Simulation summary

[HSE06+BSE] Li2LaAlO4 (I-42m) (remark: doubtful): binding energy of the lowest zero-momentum exciton = 0.946 eV, optical gap (lowest bright exciton) = 5.891 eV, BSE refractive index at 589 nm = 1.967
[HSE06+BSE] RbKCl2 (R-3m): binding energy of the lowest zero-momentum exciton = 1.106 eV, optical gap (lowest bright exciton) = 5.182 eV, BSE refractive index at 589 nm = 1.683
[G0W0+BSE] SbF3 (Ama2), at 0.5 GPa: binding energy of the lowest zero-momentum exciton = 1.149 eV, optical gap (lowest bright exciton) = 6.020 eV, BSE refractive index at 589 nm = 1.776 [experiment: SbF3 (Ama2) at ambient pressure: refractive index 1.629 (powder, at 589 nm, greatest principal value, grain immersion in white light)]
[HSE06+BSE] CsTlZrBr6 (R3): binding energy of the lowest zero-momentum exciton = 1.112 eV, optical gap (lowest bright exciton) = 2.939 eV, BSE refractive index at 589 nm = 2.278
[HSE06+BSE] RbC2O2 (C2/m): binding energy of the lowest zero-momentum exciton = 3.016 eV
[HSE06+BSE] RbCa2Cl5 (Immm), shear strain of +1.2% between the [010] and [100] directions: binding energy of the lowest zero-momentum exciton = 0.777 eV, optical gap (lowest bright exciton) = 5.372 eV, BSE refractive index at 589 nm = 1.808
[HSE06+BSE] ScGaZnO4 (R3m), under biaxial strain of +1.5% in the (0001) plane: binding energy of the lowest zero-momentum exciton = 0.435 eV, optical gap (lowest bright exciton) = 3.813 eV, BSE refractive index at 589 nm = 2.023
[HSE06+BSE] CsSr2O6I (R3): binding energy of the lowest zero-momentum exciton = 1.723 eV
[HSE06+BSE] zircon (ZrSiO4), under biaxial strain of +3% in the (110) plane: binding energy of the lowest zero-momentum exciton = 0.868 eV, optical gap (lowest bright exciton) = 5.655 eV, BSE refractive index at 589 nm = 2.054 [experiment: unstrained ZrSiO4 (zircon, I41/amd): refractive index 1.95 (at 589 nm)]
[HSE06+BSE] CsHO (Cmc21), fixed FrHO cell: binding energy of the lowest zero-momentum exciton = 0.727 eV, optical gap (lowest bright exciton) = 4.495 eV, BSE refractive index at 589 nm = 1.761
[HSE06+BSE] boron monoselenide (BSe) (R-3m): binding energy of the lowest zero-momentum exciton = 0.266 eV, optical gap (lowest bright exciton) = 3.609 eV, BSE refractive index at 589 nm = 2.902
[G0W0+BSE] Na2SiSeO6 (R3), under biaxial strain of +0.75% in the (11-20) plane: binding energy of the lowest zero-momentum exciton = 1.564 eV, optical gap (lowest bright exciton) = 5.223 eV, BSE refractive index at 589 nm = 1.801